We ran r2SCAN+rVV10 on orthorhombic BaEr2Te4 (Pnma) and found that its volume per atom is 34.7 Å^3/atom. When it is measured, the volume is 34.43 Å³/atom (diffraction).
When orthorhombic Ca3Fe2O7 (Cmc21) is calculated with r²SCAN, the volume per atom is 11.3 Å^3/atom.
We ran r²SCAN on hexagonal ScIr2 (P63/mmc) (spin-restricted) and found that its volume per atom is 16.5 Å^3/atom. Experimentally, ScIr2 (Fd-3m) has a volume of 16.53 Å³/atom (diffraction).
When perovskite erbium chromite is calculated with r2SCAN+U+rVV10, the volume per atom is 10.6 Å^3/atom. As measured, it has a volume of 10.83 Å³/atom (diffraction).
When Li3SbS4 (Pmn21) is calculated with HSE06+D3, the volume per atom is 20.4 Å^3/atom.
We ran r²SCAN on orthorhombic YFe5B2 (Immm) and found that its volume per atom is 11.8 Å^3/atom.
We ran r²SCAN on cubic Zr11Os4 (Fm-3m) and found that its volume per atom is 20.4 Å^3/atom.
We ran r²SCAN on orthorhombic TmPd2Si (Pnma) and found that its volume per atom is 17.0 Å^3/atom.
When monoclinic samarium iodate (Sm(IO3)3) (P21/c) is calculated with r²SCAN, the volume per atom is 15.8 Å^3/atom.
When ZrNbN2 (R-3m) is calculated with r²SCAN, the volume per atom is 11.4 Å^3/atom.
When h-boron nitride is calculated with r2SCAN+rVV10, the volume per atom is 8.8 Å^3/atom. As measured, BN (P63/mmc) has a volume of 9.04 Å³/atom (diffraction).
We ran r2SCAN+rVV10 on RbLi2PS4 (I-42m) and found that its volume per atom is 22.1 Å^3/atom.